formula & symmetry & case & theory & volume [A^3/atom] & lab value \\
\hline
Co$_{2}$MoNb$_{3}$ & Fmm2, No. 42 & - & DFT (r2SCAN) & 15.0 & - \\
CsKBr2 & R-3m & at 2 GPa & DFT (r2SCAN) & 37.7 & - \\
hcp Cd & P63/mmc & - & HSE12s & 22.2 & volume = 21.59 Å³/atom (diffraction) \\
Ca$_{3}$NSb & P6$_{3}$/mmc, No. 194 & - & hybrid DFT (HSE06) & 24.2 & Ca3NSb (Pm-3m): volume = 22.87 Å³/atom (diffraction) \\
Mn2RuC6As6 & P-31m & - & hybrid DFT (HSE06) & 22.7 & - \\
SnGeBi$_{2}$S$_{5}$ & R3m, No. 160 & - & r2SCAN+rVV10 & 25.2 & - \\
CuAu-ordered copper aluminum diselenide & - & - & DFT (LDA) & 20.2 & CuAlSe2 (I-42d): volume = 21.54 Å³/atom (diffraction) \\
AlGeTe$_{3}$ & P-31m, No. 162 & - & optPBE-vdW & 31.4 & - \\
rock-salt magnesium selenide & - & ε_[111] = -2.25%, uniaxial & DFT (LDA) & 19.3 & - \\
SnSSe & I4$_{1}$md, No. 109 & - & DFT (r2SCAN) & 25.4 & - \\
ZnRh$_{2}$Ta & Pmmm, No. 47 & - & DFT (PBEsol) & 14.4 & - \\
VHf$_{3}$Co$_{4}$ & Im-3m, No. 229 & - & DFT (PBEsol) & 14.4 & - \\